Crystal, Symmetry, Functional, Remark, Result, measured
Sc5InGaN7 (scandium indium gallium nitride), R3m, PET-OMat-S+D3(BJ) (machine-learned potential), -, incompressibility 201 GPa, -
ZnCuGaAl, Cmme, vdW-DF3-opt1, doubtful: it includes the strain energy of another functional's geometry, formation energy per atom 0.00 eV/atom, -
RaCaSe2 (radium calcium selenide), R-3m, DFT-PBEsol, doubtful: two programs disagree under PBEsol, harmonic average of the effective mass of holes over crystal directions 0.394 m0, -
BaAl2 intermetallic, Fd-3m, DFT (LDA), -, volume per atom 24.0 Å³/atom, -
Ca4Pd4ZnAg intermetallic, C2/m, DFT-HSE06, -, volume per atom 22.0 Å³/atom, -
BiSbSSe2, C2/m, DFT (LDA), doubtful: it includes the strain energy of another functional's geometry, formation energy per atom -0.32 eV/atom, -
Nb6WAl intermetallic, Cmmm, DFT-r2SCAN, -, volume per atom 17.4 Å³/atom, -
chalcopyrite copper indium sulfide, -, PET-OMat-S+D3(BJ) (machine-learned potential), -, volume per atom 20.9 Å³/atom, volume 21.04 Å³/atom (diffraction)
NaAgCdS2, P3m1, PET-OMat-S (machine-learned potential), without LO-TO splitting, highest Γ-point phonon frequency 224 1/cm, -
B19 WIr, Pmma, PET-OMat-S (machine-learned potential), -, volume per atom 15.2 Å³/atom, volume 14.78 Å³/atom (diffraction)
MgCd2ZnSe4 (magnesium cadmium zinc selenide), Cm, r2SCAN+D3(BJ), -, calculated bandgap 1.64 eV, -
CaMgBiCl, R-3m, PBEsol+D3, doubtful, conduction-band effective mass 0.17 m0, -